Computed values

We ran DFT-r2SCAN on WTiRh6 (No. 187) and found that its ab-plane electron-phonon resistivity at 300 K is 14.13 μΩ-cm, its phonon-induced electrical resistivity in the c direction at 300 K is 13.22 μΩ-cm, its dimensionless electron–phonon coupling λel-ph is 0.316 and its conduction-electron mean free path at 300 K is 8.476 nm.
We ran DFT-r2SCAN on Ti4SiC2Sb (No. 187) and found that its ab-plane electron-phonon resistivity at 300 K is 17.62 μΩ-cm, its phonon-induced electrical resistivity in the c direction at 300 K is 35.39 μΩ-cm, its dimensionless electron–phonon coupling λel-ph is 0.428 and its conduction-electron mean free path at 300 K is 5.582 nm.
When SrMgAl3 (I-4m2) is calculated with DFT-r2SCAN, the ab-plane electron-phonon resistivity at 300 K is 11.57 μΩ-cm, the phonon-induced electrical resistivity in the c direction at 300 K is 31.16 μΩ-cm, the dimensionless electron–phonon coupling λel-ph is 0.238 and the conduction-electron mean free path at 300 K is 16.57 nm.
When BaMgAg (No. 139) is calculated with DFT-r2SCAN, the ab-plane electron-phonon resistivity at 300 K is 25.31 μΩ-cm, the phonon-induced electrical resistivity in the c direction at 300 K is 109.1 μΩ-cm, the dimensionless electron–phonon coupling λel-ph is 0.593 and the conduction-electron mean free path at 300 K is 6.309 nm.
We ran DFT-PBEsol on Ti3Mo3Au2 (R32) (remark: doubtful) and found that its ab-plane electron-phonon resistivity at 300 K is 160.4 μΩ-cm, its phonon-induced electrical resistivity in the c direction at 300 K is 144.2 μΩ-cm, its dimensionless electron–phonon coupling λel-ph is 1.195 and its conduction-electron mean free path at 300 K is 1.209 nm.
When TiPtCu2 (No. 139) is calculated with DFT-r2SCAN, the ab-plane electron-phonon resistivity at 300 K is 37.31 μΩ-cm, the phonon-induced electrical resistivity in the c direction at 300 K is 89.97 μΩ-cm, the dimensionless electron–phonon coupling λel-ph is 0.829 and the conduction-electron mean free path at 300 K is 4.230 nm.
When LaNiCuZn (R3m) (on the lattice of YNiCuZn) is calculated with DFT-PBEsol, the ab-plane electron-phonon resistivity at 300 K is 19.93 μΩ-cm, the phonon-induced electrical resistivity in the c direction at 300 K is 55.09 μΩ-cm, the dimensionless electron–phonon coupling λel-ph is 0.545 and the conduction-electron mean free path at 300 K is 5.162 nm.
We ran DFT-r2SCAN on HfZrN2 (No. 166) and found that its ab-plane electron-phonon resistivity at 300 K is 17.66 μΩ-cm, its phonon-induced electrical resistivity in the c direction at 300 K is 21.47 μΩ-cm, its dimensionless electron–phonon coupling λel-ph is 0.884 and its conduction-electron mean free path at 300 K is 4.254 nm.
We ran DFT-r2SCAN on Pt3Cu (No. 194) and found that its ab-plane electron-phonon resistivity at 300 K is 13.74 μΩ-cm, its phonon-induced electrical resistivity in the c direction at 300 K is 13.41 μΩ-cm, its dimensionless electron–phonon coupling λel-ph is 0.473 and its conduction-electron mean free path at 300 K is 5.677 nm.
We ran DFT-r2SCAN on Mg2B (R-3m) and found that its ab-plane electron-phonon resistivity at 300 K is 5.647 μΩ-cm, its phonon-induced electrical resistivity in the c direction at 300 K is 9.638 μΩ-cm, its dimensionless electron–phonon coupling λel-ph is 0.268 and its conduction-electron mean free path at 300 K is 21.88 nm.
When AuIn2 (No. 140) is calculated with DFT-PBEsol, the ab-plane electron-phonon resistivity at 300 K is 13.08 μΩ-cm, the phonon-induced electrical resistivity in the c direction at 300 K is 16.90 μΩ-cm, the dimensionless electron–phonon coupling λel-ph is 0.632 and the conduction-electron mean free path at 300 K is 8.833 nm. Experiment gives AuIn2 (Fm-3m) a resistivity of 6.3 μΩ cm (273 K).
When SrMgIrGa (No. 160) is calculated with DFT-r2SCAN, the ab-plane electron-phonon resistivity at 300 K is 21.93 μΩ-cm, the phonon-induced electrical resistivity in the c direction at 300 K is 156.6 μΩ-cm, the dimensionless electron–phonon coupling λel-ph is 0.508 and the conduction-electron mean free path at 300 K is 5.541 nm.
We ran DFT-r2SCAN on CaYS2 (No. 166) and found that its ab-plane electron-phonon resistivity at 300 K is 20.17 μΩ-cm, its phonon-induced electrical resistivity in the c direction at 300 K is 28.37 μΩ-cm, its dimensionless electron–phonon coupling λel-ph is 0.339 and its conduction-electron mean free path at 300 K is 7.811 nm.
When Nb2PtNi (No. 123) is calculated with DFT-r2SCAN, the ab-plane electron-phonon resistivity at 300 K is 12.60 μΩ-cm, the phonon-induced electrical resistivity in the c direction at 300 K is 10.04 μΩ-cm, the dimensionless electron–phonon coupling λel-ph is 0.396 and the conduction-electron mean free path at 300 K is 7.401 nm.
We ran DFT-r2SCAN on BaAu3 (No. 166) and found that its ab-plane electron-phonon resistivity at 300 K is 18.31 μΩ-cm, its phonon-induced electrical resistivity in the c direction at 300 K is 179.3 μΩ-cm, its dimensionless electron–phonon coupling λel-ph is 0.424 and its conduction-electron mean free path at 300 K is 8.969 nm.
When BaRhZn2 (No. 160) is calculated with DFT-r2SCAN, the ab-plane electron-phonon resistivity at 300 K is 32.64 μΩ-cm, the phonon-induced electrical resistivity in the c direction at 300 K is 119.8 μΩ-cm, the dimensionless electron–phonon coupling λel-ph is 0.492 and the conduction-electron mean free path at 300 K is 5.857 nm.
When Y3CuZn2Al3 (No. 189) is calculated with DFT-r2SCAN, the ab-plane electron-phonon resistivity at 300 K is 83.06 μΩ-cm, the phonon-induced electrical resistivity in the c direction at 300 K is 45.60 μΩ-cm, the dimensionless electron–phonon coupling λel-ph is 0.442 and the conduction-electron mean free path at 300 K is 4.475 nm.
We ran DFT-r2SCAN on cubic ReO3 (Pm-3m) (+1.5% uniaxial strain along [111], other dimensions held) and found that its ab-plane electron-phonon resistivity at 300 K is 6.591 μΩ-cm, its phonon-induced electrical resistivity in the c direction at 300 K is 6.364 μΩ-cm, its dimensionless electron–phonon coupling λel-ph is 0.243 and its conduction-electron mean free path at 300 K is 21.20 nm. In experiments on unstrained ReO3 (Pm-3m), the resistivity is 9.2 μΩ cm (295 K) and the resistivity is 6.95 μΩ cm (300 K).
We ran DFT-r2SCAN on TiZn (No. 123) and found that its ab-plane electron-phonon resistivity at 300 K is 22.17 μΩ-cm, its phonon-induced electrical resistivity in the c direction at 300 K is 26.78 μΩ-cm, its dimensionless electron–phonon coupling λel-ph is 0.396 and its conduction-electron mean free path at 300 K is 4.399 nm.
When SrAu2MgSn (No. 119) (lattice fixed to that of SrAu2ZnSn) is calculated with DFT-r2SCAN, the ab-plane electron-phonon resistivity at 300 K is 22.00 μΩ-cm, the phonon-induced electrical resistivity in the c direction at 300 K is 24.10 μΩ-cm, the dimensionless electron–phonon coupling λel-ph is 0.447 and the conduction-electron mean free path at 300 K is 6.954 nm.
When Y2LaCu (No. 99) is calculated with DFT-PBEsol (remark: doubtful), the ab-plane electron-phonon resistivity at 300 K is 72.88 μΩ-cm, the phonon-induced electrical resistivity in the c direction at 300 K is 144.2 μΩ-cm, the dimensionless electron–phonon coupling λel-ph is 1.037 and the conduction-electron mean free path at 300 K is 1.490 nm.
We ran DFT-r2SCAN on AlB2-type BaGa2 and found that its ab-plane electron-phonon resistivity at 300 K is 67.05 μΩ-cm, its phonon-induced electrical resistivity in the c direction at 300 K is 224.3 μΩ-cm, its dimensionless electron–phonon coupling λel-ph is 0.524 and its conduction-electron mean free path at 300 K is 3.698 nm.
We ran DFT-PBEsol on HfZr3Zn2 (P4mm) (on the lattice of HfZr3Au2) and found that its ab-plane electron-phonon resistivity at 300 K is 54.08 μΩ-cm, its phonon-induced electrical resistivity in the c direction at 300 K is 93.41 μΩ-cm, its dimensionless electron–phonon coupling λel-ph is 0.773 and its conduction-electron mean free path at 300 K is 2.101 nm.
We ran DFT-r2SCAN on NbPd3 (No. 194) and found that its ab-plane electron-phonon resistivity at 300 K is 19.66 μΩ-cm, its phonon-induced electrical resistivity in the c direction at 300 K is 44.49 μΩ-cm, its dimensionless electron–phonon coupling λel-ph is 0.410 and its conduction-electron mean free path at 300 K is 9.090 nm.
We ran DFT-r2SCAN on WIr3O8 (No. 148) and found that its ab-plane electron-phonon resistivity at 300 K is 23.28 μΩ-cm, its phonon-induced electrical resistivity in the c direction at 300 K is 90.67 μΩ-cm, its dimensionless electron–phonon coupling λel-ph is 0.169 and its conduction-electron mean free path at 300 K is 9.492 nm.
When IrCu (No. 129) (lattice fixed to that of AgCu) is calculated with DFT-r2SCAN, the ab-plane electron-phonon resistivity at 300 K is 26.08 μΩ-cm, the phonon-induced electrical resistivity in the c direction at 300 K is 28.95 μΩ-cm, the dimensionless electron–phonon coupling λel-ph is 0.467 and the conduction-electron mean free path at 300 K is 5.538 nm.
When PdB4 (R-3m) is calculated with DFT-PBEsol, the ab-plane electron-phonon resistivity at 300 K is 21.59 μΩ-cm, the phonon-induced electrical resistivity in the c direction at 300 K is 13.67 μΩ-cm, the dimensionless electron–phonon coupling λel-ph is 0.450 and the conduction-electron mean free path at 300 K is 9.553 nm.
When TaTiCo6 (No. 123) is calculated with DFT-r2SCAN, the ab-plane electron-phonon resistivity at 300 K is 11.69 μΩ-cm, the phonon-induced electrical resistivity in the c direction at 300 K is 12.89 μΩ-cm, the dimensionless electron–phonon coupling λel-ph is 0.205 and the conduction-electron mean free path at 300 K is 10.02 nm.
When MgNb2Si2 (No. 127) (lattice fixed to that of MgMo2Si2) is calculated with DFT-r2SCAN, the ab-plane electron-phonon resistivity at 300 K is 46.29 μΩ-cm, the phonon-induced electrical resistivity in the c direction at 300 K is 14.42 μΩ-cm, the dimensionless electron–phonon coupling λel-ph is 0.412 and the conduction-electron mean free path at 300 K is 6.250 nm.
We ran DFT-r2SCAN on BaCd2AgSi (No. 107) and found that its ab-plane electron-phonon resistivity at 300 K is 23.55 μΩ-cm, its phonon-induced electrical resistivity in the c direction at 300 K is 16.37 μΩ-cm, its dimensionless electron–phonon coupling λel-ph is 0.350 and its conduction-electron mean free path at 300 K is 9.317 nm.
We ran DFT-PBEsol on LuAuGe (No. 186) (remark: doubtful) and found that its ab-plane electron-phonon resistivity at 300 K is 55.79 μΩ-cm, its phonon-induced electrical resistivity in the c direction at 300 K is 133.1 μΩ-cm, its dimensionless electron–phonon coupling λel-ph is 0.162 and its conduction-electron mean free path at 300 K is 19.23 nm. In the lab, it shows a resistivity of 90 μΩ cm (polycrystal, 300 K).
When Ti3Mo2Rh (No. 123) is calculated with DFT-r2SCAN, the ab-plane electron-phonon resistivity at 300 K is 20.85 μΩ-cm, the phonon-induced electrical resistivity in the c direction at 300 K is 44.58 μΩ-cm, the dimensionless electron–phonon coupling λel-ph is 0.720 and the conduction-electron mean free path at 300 K is 3.298 nm.